Compound  Symmetry  Case  Functional  Remark  Volume [Å^3/atom]  experimental value
ScNiCuZn  F-43m  -  HSE06  -  14.3  -
rhombohedral SrNiAuZn  R3m  -  OFR2  -  21.0  -
cubic YMg3Pt4Sb4  P-43m  -  LDA  -  20.8  -
trigonal Mg2ZnO3  P3m1  -  SCAN  doubtful: the cell isn't fully relaxed  11.7  -
orthorhombic Ba2SnGe  Amm2  +2.25% isotropic strain within the (001) plane  optB88-vdW  -  38.9  -
Sc4Au6LiCu  I4mm  -  PBEsol  -  17.3  -
monoclinic Ca3Al2GaSi2TaO14  C2  -  HSE06  -  12.1  -
HfSc3Ta4Ga4  I4mm  -4.5% uniaxial strain along [100]  HSE06  -  18.7  -
Ba3SrHf4O12  Amm2  +3.6% biaxial strain in the (001) plane  PBEsol  -  14.9  -
tetragonal BaPtZnAl2  I4mm  -  HSE06  -  22.1  -
Hf2SnS6  P-3m1  at 0.5 GPa  HSE06+D3  -  22.4  -
rhombohedral InAl3N3As  R3m  -0.75% isotropic strain within the (0001) plane  LDA  -  13.7  -
Ge2Si  P-3m1  +0.75% biaxial strain in the (0001) plane  PET-MAD-S 1.6 (machine-learned potential)  -  22.1  -
rhombohedral ZnSe  R3m  -2% isotropic strain within the (0001) plane  PET-OMat-S (machine-learned potential)  -  23.0  unstrained ZnSe (F-43m): volume = 22.55 Å³/atom (diffraction)
BaSr3S4  P4/mmm  -  HSE06  -  29.0  -
monoclinic VP2  C2/m  -1.6% axial strain in the [001] direction  PBEsol  -  13.1  -